First-principles data

| Compound | Space group | System | Functional | Remark | Result | expt. |
|---|---|---|---|---|---|---|
| GeBiSbTe4 | - | freestanding sheet | HSE06 | doubtful | ionization energy 5.4 eV | - |
| zirconium disulfide | - | freestanding sheet, two stacked monolayers, same orientation, sulfur above deeper-lying sulfur | LDA | - | ionization energy 6.5 eV | - |
| wurtzite ZnSe | P63mc | - | BLYP+D3 | - | volume 23 Å³ per atom | volume = 22.39 Å³/atom (diffraction) |
| RbNaLi2Se4 | P-6m2, no. 187 | superlattice period 1 + 1 | PET-OMAD-S+D3(BJ) (machine-learned potential) | - | formation energy -0.7 eV per atom | - |
| InLiO | P4/mmm, no. 123 | - | PBE | - | density of states within about 0.4 eV of the Fermi level 0.173 states/eV per atom | - |
| Cd2MnNiS4 | P3m1 | 1 + 1 superlattice | PBE | - | density 4.323 g/cm³; mean distance to the nearest neighbour 2.388 Å; lattice constant a 3.982 Å; lattice constant c 13.06 Å; mean distance from Ni to its 4 nearest neighbours 2.322 Å; mean distance from Mn to its 4 nearest neighbours 2.418 Å | - |
| InAlN2 | I-42d | - | PET-OMat-S (machine-learned potential) | - | volume 13 Å³ per atom | - |
| hafnium diselenide | - | freestanding sheet, 180°-twisted bilayer, Se-on-Hf stacking | optB86b-vdW | - | ionization energy 6.2 eV | - |